First-principles data

ordered Ge0.5Si0.5O2 (#173); rigid-ion Morse (force field) (remark: doubtful; without LO-TO splitting); top optical phonon 1112 cm-1
PbGeSSe (#25); PET-OMat-S (machine-learned potential) (remark: without LO-TO splitting); top optical phonon 229 cm-1
TaWCN (#31); PET-MAD-S 1.6 (machine-learned potential) (remark: without LO-TO splitting); top optical phonon 706 cm-1
Ag2Ni3 intermetallic (#166); EAM (force field) (remark: without LO-TO splitting); top optical phonon 276 cm-1
WAl3 (I4/mmm); PET-MAD-S 1.6 (machine-learned potential) (remark: without LO-TO splitting); top optical phonon 390 cm-1
SrPbHf2O6 (strontium lead hafnium oxide) (#38); SevenNet-0 (machine-learned potential) (remark: without LO-TO splitting); top optical phonon 763 cm-1
α-quartz SiO2 (P3221), +2% biaxial strain in the (0001) plane; non-SCC DFTB (tight binding) (remark: without LO-TO splitting); top optical phonon 1188 cm-1; vs observed: unstrained SiO2 (P3221): highest zone-centre phonon = 1157 cm⁻¹ (1.5 K, infrared reflectivity fit)
SnP3 (tin triphosphide) (#166), +4.5% [0001] uniaxial strain; GGA-PBEsol (remark: without LO-TO splitting); top optical phonon 392 cm-1
VN (P63/mmc), -1% biaxial strain in the (0001) plane; GGA-PBEsol (remark: without LO-TO splitting); top optical phonon 646 cm-1
Cr3Fe3GaBi (Pm); PET-OMat-S (machine-learned potential) (remark: without LO-TO splitting); top optical phonon 261 cm-1
ordered W3Ga0.5Al0.5 (#200); PET-OMat-S (machine-learned potential) (remark: without LO-TO splitting); top optical phonon 340 cm-1
Sr2MgWO6 (I4/m), -3.6% biaxial strain in the (001) plane; GGA-PBE (remark: without LO-TO splitting); top optical phonon 849 cm-1; vs observed: unstrained Sr2MgWO6 (I4/m): highest zone-centre phonon = 857 cm⁻¹ (powder, Raman)
Sb2FeAlO6 (#12); MACE-MPA-0 (machine-learned potential) (remark: without LO-TO splitting); top optical phonon 705 cm-1
PdF2 (P42/mnm), on the lattice of CoF2; MACE-MPA-0 (machine-learned potential) (remark: without LO-TO splitting); top optical phonon 508 cm-1
ZB indium arsenide; GGA-PBE (remark: without LO-TO splitting); top optical phonon 201 cm-1; vs observed: highest zone-centre phonon = 221.8 cm⁻¹ (polycrystal, 295 K, micro-Raman)
LiC6 (lithium carbide) (#191), (0001)-plane biaxial strain: -1.5%; PET-OMAD-S (machine-learned potential) (remark: without LO-TO splitting); top optical phonon 1491 cm-1; vs observed: unstrained LiC6 (P6/mmm): highest zone-centre phonon = 1595 cm⁻¹ (Raman)
ordered InP0.75As0.25 (#121); GGA-PBEsol (remark: without LO-TO splitting); top optical phonon 325 cm-1
In2GaAs3 (indium gallium arsenide) (#44); GGA-PBEsol (remark: without LO-TO splitting); top optical phonon 248 cm-1
tetragonal titanium hydride, (110)-plane biaxial strain: +1%; revPBE (remark: without LO-TO splitting); top optical phonon 1297 cm-1
cubic perovskite cesium calcium chloride (#221); LDA (remark: without LO-TO splitting); top optical phonon 303 cm-1
Be3ZnS2Se2 (#139); PET-OMAD-S (machine-learned potential) (remark: without LO-TO splitting); top optical phonon 373 cm-1
Cs4GaPCl12 (#166); SevenNet-0 (machine-learned potential) (remark: doubtful: it relaxed to a cell whose proportions differ from the given one's by over 8%; without LO-TO splitting); top optical phonon 451 cm-1
CuGaO2 (copper gallium oxide) (#33), (100)-plane biaxial strain: -1.5%; PET-OMat-S (machine-learned potential) (remark: without LO-TO splitting); top optical phonon 664 cm-1; vs observed: unstrained CuGaO2 (rhombohedral delafossite, R-3m): highest zone-centre phonon = 729 cm⁻¹ (Raman spectroscopy)
FeTaSe4 (iron tantalum selenide), 2D sheet, +3.6% uniaxial strain along the shortest lattice vector, other dimensions fixed; PET-MAD-S 1.6 (machine-learned potential) (remark: without LO-TO splitting); top optical phonon 307 cm-1